crystal & symmetry & system & measured & method & remark & theoretical max. energy gap near EF [eV] & theoretical energy separation between the highest filled and lowest empty states [eV] \\
\hline
rhombohedral In₂SeS & R3m, No. 160 & neutral S-on-Se antisite defect, 28-atom cell & - & HSE06@PBE & - & 1.080 & 1.080 \\
Mg2TiGeO6 & R3 & - & - & r²SCAN & - & 3.843 & 3.843 \\
rhombohedral GeSi₄ & R3̄m, No. 166 & Ga incorporated on the Si sublattice (site 1 of 4), 4.17% Ga & Si0.8Ge0.2 (alloy, amorphous): optical gap = 1.62 eV (film, hydrogenated (a-Si1-xGex:H), glow discharge) & RPBE & - & 0.441 & 0.000 \\
GeAsSe & - & Al incorporated on the Ge sublattice (site 2 of 2) in a sheet, 1 in 8 & - & PBEsol & doubtful: the moment doesn't fit the electron count, so bands are partly filled on this k-mesh & 1.724 & 0.000 \\
tetragonal HfZrSi₂O₈ & I4̄m2, No. 119 & - & - & PBE0@PBE & - & 7.564 & 7.564 \\
cadmium thiogallate (CdGa₂S₄) & - & P incorporated on the S sublattice, 1 in 20 & undoped CdGa2S4 (I-4): band gap = 3.44 eV & PBEsol & - & 1.212 & 0.630 \\
SnGe5Se2Te4 & Cm & - & - & HSE06 & - & 0.485 & 0.485 \\
InGaP2 & P3m1 & - & InGaP2 (alloy, F-43m): band gap = 1.9 eV (295 K) & HSE06+D3(BJ) & - & 1.596 & 1.596 \\
WMoS₃Te & - & Ta incorporated on the W sublattice in a sheet, 16.7% Ta & - & r²SCAN & - & 1.342 & 0.000 \\
rhombohedral Li₂TaNbO₆ & R3, No. 146 & Zr incorporated on the Nb sublattice, 1 in 4 & - & PBEsol & - & 3.331 & 0.000 \\
CuAu-ordered Ga₂PAs & P4̄m2, No. 115 & - & Ga2PAs (alloy, F-43m): band gap = 2.0 eV (300 K) & HSE06@PBE & - & 1.806 & 1.806 \\
trigonal InSb (indium(III) antimonide) & P3m1, No. 156 & Ga incorporated on the In sublattice, 1 in 18 & undoped InSb (zincblende, F-43m): band gap = 0.18 eV (298 K) & r2SCANh & - & 0.330 & 0.330 \\
β-silicon nitride & - & Se incorporated on the N sublattice (site 1 of 2), 1 in 16 & undoped Si3N4 (amorphous): band gap = 5.0 eV (stoichiometric) & PBEsol & - & 1.691 & 0.000 \\
tetragonal Zr₂GeSiO₈ & I4̄, No. 82 & neutral Si-on-Zr antisite defect (site 2 of 2), 24-atom cell & - & HSE06@PBE & - & 4.519 & 4.519 \\
trigonal YScInN₃ & P3m1, No. 156 & neutral N vacancy (site 4 of 6), 36-atom cell & - & r²SCAN & - & 0.987 & 0.000 \\
monoclinic GaAl₇N₈ & Cm, No. 8 & neutral N vacancy (site 2 of 8), 32-atom cell & - & HSE06 & - & 2.679 & 0.000 \\
delafossite silver indium oxide & R3̄m, No. 166 & neutral In vacancy, 28-atom cell & AgInO2 (R-3m): optical gap = 2.1 eV (from a Tauc plot, at an unstated temperature, by diffuse reflectance, on a powder) & PBE & - & 0.800 & 0.000 \\
rhombohedral NaKCl₂ & R3̄m, No. 166 & neutral O at an interstitial site, 28-atom cell & - & HSE06@PBE & - & 5.319 & 5.319 \\
monoclinic Ge₃Si₃N₈ & Cc, No. 9 & O incorporated on the N sublattice (site 5 of 8), 1 in 16 & - & LDA & - & 2.080 & 0.000 \\
monoclinic Ga₅AlAs₆ & Pm, No. 6 & - & - & r²SCAN & - & 1.132 & 1.132 \\
Sc2Ge2S5 & - & As substituting for S (next to 6 Ge) in a sheet, 20% As & - & revPBE & - & 0.487 & 0.000 \\
Cu2InScO4 & P-3m1 & - & - & PBEsol & - & 0.729 & 0.729 \\
rhombohedral SnSi₄C₅ & R3m, No. 160 & neutral Si vacancy (site 4 of 4), 40-atom cell & - & GFN1-xTB (tight binding) & - & 1.165 & 0.127 \\
CuAlGeSe4 & I-4 & - & CuAlGeSe4 (tetragonal): band gap = 2.25 eV & PBE & - & 0.998 & 0.998 \\